compound  symmetry  system  observed  functional  remark  result
SnSSe  No. 156  substitutional As on the S site ($\mathrm{As_{S}}$) (site 3 of 3), 1 in 12  -  DFT (LDA)  doubtful: it includes the strain energy of another functional's geometry  substitution energy 1.77 eV
Ta2Nb2CN3  C2/m  -  -  DFT (PBE)  -  density of states within about 0.2 eV of the Fermi level 0.303 states/eV per atom
zinc-blende indium monoantimonide (110)  -  6.9 Å film  ionisation energy = 4.77 eV (single crystal, (110) face, 300 K, p-type, 5e14 cm-3, photoelectric emission)  hybrid DFT (HSE06)  -  ionization energy 4.94 eV
GaSbTe$_3$  -  2D form  -  DFT (LDA)  -  calculated band gap 0.00 eV
Li$_2$ClF (110)  No. 123  16.5 Å film  -  AM05  -  calculated smallest direct gap 6.433 eV
CoNi2Si6  Immm  -  -  DFT (PBE)  -  lattice constant a 3.822 Å; lattice constant b 5.382 Å; lattice constant c 11.47 Å; density 4.855 g/cm³; mean distance to the nearest neighbour 2.325 Å; shortest distance between two atoms 2.317 Å
MgCdZn4O6  R3  -  -  PBE+D3(BJ)  doubtful: it includes the strain energy of another functional's geometry  formation energy -1.54 eV/atom
Ga$_5$P$_2$As$_3$  No. 8  -  -  MACE-MPA-0 (machine-learned potential)  -  formation energy -0.38 eV/atom
MnP-type NiSi  Pnma  (001) surface, 14.0 Å film  -  DFT (PBEsol)  -  density of states within about 0.2 eV of the Fermi level 0.429 states/eV per atom
rock-salt carborundum (001)  -  12.2 Å film  SiC (phase not stated): mean surface energy = 2.8 J/m² (ceramic)  PW91  doubtful: it includes the strain energy of another functional's geometry  surface energy 1.25 J/m2
silicon(IV) oxide (SiO$_2$)  No. 20  -  a = 5.034, b = 8.755, c = 8.212 Å (diffraction, on the paper's own axes), density = 2.26 g/cm³ (α-tridymite, natural mineral)  DFT (LDA)  -  lattice constant a 4.873 Å; lattice constant b 8.806 Å; lattice constant c 8.129 Å; density 2.288 g/cm³; mean distance to the nearest neighbour 1.614 Å; shortest distance between two atoms 1.608 Å
SrAu2O4  I41/a  Rb substituting for Sr, 1 in 4  -  DFT (r2SCAN)  -  net spin moment of the cell 0.998 μB; largest spin moment on one atom 0.072 μB
Na$_4$ScNbN$_4$  No. 10  -  -  PET-OMat-S (machine-learned potential)  -  formation energy -0.56 eV/atom
HfTi$_3$S$_2$O$_6$  No. 12  -  -  SevenNet-l3i5 (machine-learned potential)  -  highest zone-centre vibration of the computed cell 720.8 cm⁻¹
GdRuPdSi2  I-4m2  -  -  SevenNet-l3i5 (machine-learned potential)  -  volume 17.1 Å³/atom
TaNb3N4  P-6m2  C substituting for N (next to 6 Nb), 1 in 16  -  PET-OMat-S (machine-learned potential)  -  substitution energy 1.38 eV
Fe3Ge  Pm-3m  As substituting for Ge, 12.5% As  -  DFT (PBEsol)  -  lattice constant a 3.586 Å; mean distance from the doped site to its 12 nearest neighbours 2.541 Å; change in volume per atom 0.145 %
SnPtTe$_4$ (100)  No. 12  5.5 Å film  -  DFT (PBEsol)  -  ionization energy 4.96 eV
zirconium disulphide (ZrS$_2$)  No. 14  (001) face, 12.4 Å film  -  DFT (PBEsol)  -  electron affinity 4.46 eV
Ti$_3$Co$_3$Si$_2$Ge  No. 174  -  -  DFT (PBEsol)  -  formation energy -0.81 eV/atom
GaSb  -  (110) film, about 9 Å thick, with N for the outermost Sb  -  DFT (PBE)  -  density of states within about 0.2 eV of the Fermi level 0.633 states/eV per atom
titanium monosilicide (TiSi)  -  (100)-oriented film, about 10 Å thick  -  PW91  -  work function 2.98 eV
niobium monophosphide (NbP)  No. 109  neutral Li interstitial ($\mathrm{Li_{i}}$), 36-atom cell, P-rich  -  DFT (r2SCAN)  doubtful: it includes the strain energy of another functional's geometry  formation energy 1.17 eV
RbKCu2O4  Amm2  (010) surface, 9.4 Å film  -  PW91  -  ionization energy 3.43 eV